DFT results

DFT-LDA predicts that Mg$_{3}$SnS$_{4}$ (P4/mmm) has a volume per atom of 19.2 Å³ per atom. SOGGA predicts that Pd$_{2}$Te (P6$_{3}$/mmc) has a volume per atom of 18.7 Å³ per atom. AM05 gives Ta5NbC4 (P4/m) a volume per atom of 11.8 Å³ per atom. GGA-PBEsol predicts that InGaAl4P6 (P3m1) has a volume per atom of 21.2 Å³ per atom. HSE predicts that ordered RuCuZn$_{1.5}$Cd$_{0.5}$ (Fmmm) ((001) in-plane biaxial strain of +2%) has a volume per atom of 14.3 Å³ per atom. r²SCAN predicts that TiS (P-6m2) has a volume per atom of 14.8 Å³ per atom. Experimentally, TiS (R-3m) has a volume of 14.86 Å³/atom (diffraction). r2SCAN+SOC gives La$_{2}$YLuPSbBi$_{2}$ (Pm) a volume per atom of 31.0 Å³ per atom. GGA-PBEsol gives ordered In$_{0.25}$Al$_{0.75}$N (P3m1) ((0001) in-plane biaxial strain of +0.8%) a volume per atom of 11.8 Å³ per atom. PET-OMat-S (machine-learned potential) gives Si$_{3}$C (Imm2) a volume per atom of 15.2 Å³ per atom. HSE predicts that In$_{4}$NP$_{3}$ (R3m) has a volume per atom of 23.0 Å³ per atom. r²SCAN predicts that HfSnO$_{4}$ (P$\bar{4}$2$_{1}$m) (m/n superlattice, m = 2, n = 2) has a volume per atom of 12.3 Å³ per atom. PET-OMat-S (machine-learned potential) gives ordered Cs$_{1.5}$K$_{0.5}$AuAs$_{0.5}$P$_{0.5}$ (Pm) ((001) in-plane biaxial strain of -1%) a volume per atom of 36.0 Å³ per atom. r²SCAN gives CsNaAsH (P3m1) a volume per atom of 29.2 Å³ per atom. GGA-PBEsol predicts that IrAl$_{7}$ (Cmmm) has a volume per atom of 15.1 Å³ per atom. PET-OMAD-S (machine-learned potential) gives La2W4SiGe3C2 (I4mm) a volume per atom of 16.6 Å³ per atom. PET-OMat-S (machine-learned potential) predicts that PdPt$_{2}$Sb$_{2}$ (R$\bar{3}$m) (under uniaxial strain of -2% in the [1$\bar{1}$00] direction) has a volume per atom of 20.4 Å³ per atom.